{"formula": "ordered MgI0.75Br1.25", "sg": "Cm", "xc": "PBE0@PBE", "theoretical electronic band gap [eV]": 5.40}
{"formula": "wolframite-type ScTaO4", "xc": "B3LYP", "theoretical electronic band gap [eV]": 6.10}
{"formula": "SnSSe", "sg": "I41md", "measured": "SnSSe (alloy, P-3m1): band gap 1.59 eV (nanostructure, diffuse reflectance)", "xc": "HSE06", "theoretical electronic band gap [eV]": 1.30}
{"formula": "ordered In0.6Al0.4As0.2P0.8", "sg": "Cm", "xc": "PBE", "theoretical electronic band gap [eV]": 1.07}
{"formula": "BiInSb2Te6", "sg": "Cm", "case": "two-dimensional structure, 2 ML", "xc": "r²SCAN+rVV10", "theoretical electronic band gap [eV]": 0.30}
{"formula": "In3Se2S", "sg": "Cm", "case": "two-dimensional structure, 2 ML", "xc": "LDA", "theoretical electronic band gap [eV]": 1.02}
{"formula": "HfGeSi4N8", "sg": "Pm", "xc": "mBJ", "theoretical electronic band gap [eV]": 3.81}
{"formula": "Al3InGa2TeSe5", "case": "two-dimensional structure", "xc": "HSE06", "theoretical electronic band gap [eV]": 2.78}